{"formula": "Li₃NbS₄", "sg": "P-43m, No. 215", "xc": "PBEsol", "remark": "without LO-TO splitting", "ω_max(Γ) [cm⁻¹]": 483}
{"formula": "NdMn₂Si₂", "sg": "I4/mmm, No. 139", "case": "uniaxially strained by +0.75% along [110]", "xc": "MACE-MPA-0 (machine-learned potential)", "atomic volume [A^3/atom]": 17, "measured": "unstrained NdMn2Si2 (I4/mmm): volume = 16.99 Å³/atom (diffraction)"}
{"formula": "SnPSe₃", "sg": "P2₁/c, No. 14", "xc": "MACE-MPA-0 (machine-learned potential)", "atomic volume [A^3/atom]": 28, "measured": "volume = 25.25 Å³/atom (diffraction)"}
{"formula": "WS₂ (tungsten disulfide)", "sg": "P6₃/mmc, No. 194", "xc": "vdW-DF-cx", "remark": "without LO-TO splitting", "ω_max(Γ) [cm⁻¹]": 434, "measured": "highest zone-centre phonon = 438.3 cm⁻¹ (powder, 300 K, infrared reflectance)"}